Calculated properties

Cl4Cs2O2Pu [C2/m] by LDA+U -> calculated gap between filled and empty levels 1.943 eV
Nb-Mo compound Nb7Mo [P4/mmm], neutral niobium vacancy (site 3 of 4), 32-atom supercell by vdW-DF-cx -> density of states within about 0.4 eV of the Fermi level 1.210 states/eV per atom
rock-salt LuS by DFT (r2SCAN) -> bulk modulus 111 GPa
Cr-Ir compound CrIr8 [I4/mmm], iridium-site zinc (next to 1 Cr and 11 Ir), 1 out of 24 by hybrid DFT (HSE06) (remark: doubtful: it includes the strain energy of another functional's geometry) -> substitution energy 0.34 eV
In2Ga2Se5Te [Cm], sheet, 2 layers by PBEsol+D3 (remark: doubtful) -> work function 5.55 eV
CdPbSeTe [P1], neutral lead-on-selenium antisite defect (next to 1 Cd and 2 Pb), 36-atom supercell by hybrid DFT (HSE06) -> calculated widest gap near the Fermi level 0.247 eV, calculated gap between filled and empty levels 0.000 eV
ordered Ta0.625Nb0.375W [Cmm2] by PET-OMAD-S (machine-learned potential) -> shear modulus (Hill average) 65.71 GPa, Young's modulus (Hill average) 179.7 GPa, Poisson's ratio (Hill average) 0.368
scheelite-type GeO4U by DFT (PBEsol) -> volume 11.8 Å³ per atom [lab value: volume 12.09 Å³/atom (diffraction)]
calcium iridium gallium germanide Ca2Ir2GaGe [P4mm] by GAM -> density of states within about 0.4 eV of the Fermi level 0.467 states/eV per atom
niobium cobalt boride NbCo2B2 [Cmc2_1] by BLYP -> density of states within about 0.2 eV of the Fermi level 0.739 states/eV per atom
CoGeLaN [P4/nmm], neutral interstitial oxygen atom, 32 atoms per supercell, pure elements as reference by vdW-DF2 (remark: doubtful: it includes the strain energy of another functional's geometry) -> formation energy -1.82 eV
NOV16 [Cmmm] by DFT (PBEsol) -> longitudinal speed of sound in a polycrystal 6.984 km/s, transverse speed of sound in a polycrystal 3.349 km/s, elastic Debye temperature 488.1 K
Be2Si2As3P [Pm] by SOGGA11 -> bulk modulus 86 GPa
AlAsGaSb [R3m], (11-20) slab, 10.4 Å thick by DFT (PBEsol) -> ionization potential 4.86 eV
Cd2Zn2Se3Te [Pm] by DFT (r2SCAN) -> lattice constant a 6.984 Å, lattice constant b 4.242 Å, lattice constant c 7.338 Å, β of the conventional cell 90.01 °
silver chromium telluride AgCrTe2 [R-3m], (11-20) slab, 3.9 Å thick by PBEsol+DMFT -> largest lasting moment of a d shell in the paramagnet 3.586 μB, largest instantaneous moment of a d shell 3.801 μB
Br2CsF [P4/mmm] by DFT (LDA) (remark: doubtful) -> hole mass (harmonic mean over directions) 1.741 m_e
magnesium zinc oxide MgZn2O3 [C222_1], (110) slab, 12.9 Å thick by SOGGA (remark: doubtful: it includes the strain energy of another functional's geometry) -> surface energy 1.79 J/m²
barium vanadium oxide BaV3O8 [R-3], oxygen-site nitrogen (3-fold site), 1 out of 24 by DFT (r2SCAN) -> density of states within about 0.4 eV of the Fermi level 0.072 states/eV per atom, spin polarisation near the Fermi level 83.54 %, net spin moment of the cell 2 μB, largest spin moment on one atom 0.802 μB
tantalum chromium aluminum carbide TaCrAlC [P-6m2], neutral chromium vacancy, 32-atom supercell by DFT (r2SCAN) (remark: doubtful) -> net spin moment of the cell 8.438 μB
Ga5Al3AsSb7 [Pmm2], neutral Ga-on-Al antisite (site 2 of 3), 32-atom cell, from the pure elements by DFT (LDA) (remark: doubtful: it includes the strain energy of another functional's geometry) -> formation energy 0.08 eV
BaIrGa2 [R-3m], (11-20) surface, 8.6 Å film by hybrid DFT (HSE06) -> work function 3.21 eV
Mg-Pd-In compound Mg5Pd4In4 [I4/m], (101) slab, 9.9 Å thick by DFT (PBEsol) -> surface energy 1.03 J/m²
ZrCoNiZn [F-43m], neutral Co-on-Ni antisite, 32-atom cell by DFT (PBEsol) (remark: doubtful) -> density of states within about 0.4 eV of the Fermi level 0.686 states/eV per atom, spin polarisation near the Fermi level 5.19 %, net spin moment of the cell 2.309 μB, largest spin moment on one atom 0.733 μB
ClEuF [P4/nmm], chlorine-site bromine, 1 out of 8 by PBEsol+U -> net spin moment of the cell 56 μB, largest spin moment on one atom 6.746 μB
Ag-In-Bi compound AgInBi [F-43m], neutral silver-on-indium antisite defect, 24 atoms per supercell, pure elements as reference by r2SCAN+D3(BJ)-ATM+SOC (remark: doubtful) -> formation energy 0.24 eV
Ta-Mn-Ru compound Ta3MnRu2 [P4/mmm] by MACE-MPA-0 (machine-learned potential) -> bulk modulus 211 GPa
Rh-In compound Rh5In6 [Immm], (001) slab, 6.8 Å thick by hybrid DFT (HSE06) (remark: doubtful: it includes the strain energy of another functional's geometry) -> surface energy 1.16 J/m²
gallium nitride GaN, (110)-oriented film, around 8 angstroms thick, outermost gallium swapped out for scandium by hybrid DFT (HSE06) -> electron affinity 1.90 eV
Ca3Li4N6Si2 [C2/m], nitrogen-site phosphorus (4-fold site), 1 out of 12 by hybrid DFT (HSE06) -> calculated widest gap near the Fermi level 3.210 eV, calculated gap between filled and empty levels 3.210 eV
ClF2GeK [P2_1/m] by r2SCAN+D3(BJ) (remark: doubtful) -> mean electron effective mass 2.23 electron masses
Sc-Zn-Al compound Sc2ZnAl [P4/mmm] by mBEEF (remark: doubtful: it includes the strain energy of another functional's geometry) -> formation energy -0.45 eV per atom